With DFT-LDA, we obtain for AlZnAg6 [P4/mmm] (remark: doubtful: it includes the strain energy of another functional's geometry) an E_form of -0.03 eV atom⁻¹.

Calculations on Ga2In2SSe3 [P3m1] (+2.4% biaxial strain in the (0001) plane, other dimensions held) with PBE+D3(BJ) yield a conduction-band effective mass of 0.11 m_e.

When unstrained GaP (F-43m) is measured, the highest zone-centre phonon is 364.8 cm⁻¹ (far-infrared ellipsometry). Calculations on wurtzite GaP [P63mc] (+1.8% shear strain between [0001] and [11-20]) with GGA-PBEsol (remark: without LO-TO splitting) yield an ω_max(Γ) of 366 cm-1.

With PET-OMat-S+D3(BJ) (machine-learned potential), we obtain for Al4TeSe2S [P3m1] a volume of 25.0 Å3/atom.

With HSE06 hybrid DFT, we obtain for a sheet of BN a calculated Eg of 5.61 eV.

Calculations on Sn4Au2HfCa [P4/mmm] with rev-vdW-DF2 (remark: without LO-TO splitting) yield an ω_max(Γ) of 192 cm-1.

With revTPSS, we obtain for sigma-AlTa2 [P42/mnm] (at 7.5 GPa) a mean density of states in a window of roughly ±0.4 eV centred on EF of 0.606 states/eV per atom.

With GGA-PBE, we obtain for ZrHf3Ba4O10S2 [P4mm] (+1% biaxial strain in the (001) plane) a lattice parameter along the a axis of 6.019 angstrom, a cell parameter along the c axis of 9.291 angstrom, a theoretical density of 6.908 g/cm3, a mean NN distance of 2.328 angstrom, a distance from barium to the closest atom in its first coordination shell of 2.965 angstrom and a maximum distance from Ba to its first-shell neighbors of 3.018 angstrom.

With PBE+U, we obtain for V2Na3CsF12 [P-4m2] a largest atomic spin magnetic moment of 0.980 μB.

Calculations on AlMo4S8 [F-43m] with rev-vdW-DF2 (remark: doubtful) yield a mean density of states in a window of roughly ±0.4 eV centred on EF of 0.366 states/eV per atom and a spin polarization around the Fermi energy of -17.92 %.

With r2SCAN meta-GGA, we obtain for YLuAl2O6 [P-3m1] (+1% biaxial strain in the (10-10) plane) a conduction-band effective mass of 0.39 m_e.

Calculations on InSc3N4 [Pm-3m] with GGA-PBE yield a lowest zone-centre optic mode frequency (negative when imaginary) of 156.5 cm-1 and an optical anisotropy Δn (ne − no) of 0.000.

With r2SCAN meta-GGA, we obtain for Zn2BeCdSe2Te2 [Cmm2] a conduction-band effective mass of 0.16 m_e.

With LDA (VWN), we obtain for hcp Ag [P63/mmc] (started as hcp) (remark: doubtful) a mean carrier speed at the Fermi energy of 12.68 10⁵ m/s.

Calculations on HfS2 [Pa-3] with DFT-LDA yield a calculated direct band gap of 0.521 eV.

Calculations on WMo [Cmmm] (-2.4% biaxial strain in the (001) plane) with RPBE yield a mean density of states in a window of roughly ±0.2 eV centred on EF of 0.559 states/eV per atom, an E_strain of 29.30 meV atom⁻¹ and a mean biaxial stress (tension positive) of -12.28 GPa.